Simulation summary

Formula; Symmetry; Case; Functional; Remark; Result; measured
Al5 As6 In1; C222; -; PET-OMAD-S (machine-learned potential); -; "Voigt–Reuss–Hill shear modulus 33.86 GPa; VRH Young's modulus 86.51 GPa; Hill-averaged Poisson ratio 0.278; hardness (Vickers, empirical estimate) 5.113 GPa; longitudinal sound velocity vl (polycrystalline) 5.188 km s⁻¹; shear sound speed (polycrystalline) 2.879 km s⁻¹"; -
Fe2 O5; C2/m; using the Ru2O5 cell parameters; r²SCAN; -; net magnetic moment μ 0.99 μB/atom; -
InGaPSb; P21/m; -; PBEsol; -; lowest optical phonon frequency at Γ (imaginary shown as negative) 19.25 cm⁻¹; -
Co3 Ni2 Ru1; P3m1; -; vdW-DF-cx; -; "D(E) averaged from about 0.2 eV below to about 0.2 eV above EF 1.193 states/eV per atom; spin polarization around the Fermi energy -48.98 %; largest single-site spin moment (m_max) 1.643 Bohr magnetons"; -
Ag2 O4 Si1 Zn1; Pc; -; r²SCAN; -; lowest optical phonon frequency at Γ (imaginary shown as negative) 40.14 cm⁻¹; -
Mo1 Rh1 V2; Fm-3m; -; SG4; -; E_form -0.22 eV/atom; -
Mg2 S1 Se1; R-3m; biaxial ε∥ = -0.5%, (0001) plane; PBEsol; -; "lowest optical phonon frequency at Γ (imaginary shown as negative) 138.2 cm⁻¹; orientation-averaged phonon thermal conductivity at 300 K 6.106 W/(m K); lattice contribution to the thermal conductivity normal to the c axis at 300 K 6.055 W/(m K); lattice thermal conductivity in the c direction at 300 K 6.207 W/(m K); average lattice thermal conductivity of the isotopically pure crystal at 300 K 6.296 W/(m K)"; -
K2 S3 Sb1 Sc1 Te1; Pm; -; SevenNet-0+D3(BJ) (machine-learned potential); -; cell volume per atom 26.1 A^3/atom; -
Ga1 P1 Ti2; R-3m; -; HSE06; without LO-TO splitting; highest phonon wavenumber at q = 0 (without LO–TO splitting) 446 cm⁻¹; -
Mo1 Rh2; Cmcm; -; r²SCAN; -; lowest optical phonon frequency at Γ (imaginary shown as negative) 113.8 cm⁻¹; -
Pd1 Sn1; P63/mmc; -; SCAN; -; cell volume per atom 19.9 A^3/atom; Pd1 Sn1 (Pnma): volume 18.74 Å³/atom (diffraction)
Ta5 W1; P-3m1; at 4 GPa; SevenNet-l3i5 (machine-learned potential); -; lowest optical phonon frequency at Γ (imaginary shown as negative) 83.62 cm⁻¹; -